First-principles data

Compound & Functional & Volume [Å³ per atom] & measured \\
\hline
NiAs-type MoN & r²SCAN & 10.1 & MoN (P63mc): volume = 10.01 Å³/atom (diffraction) \\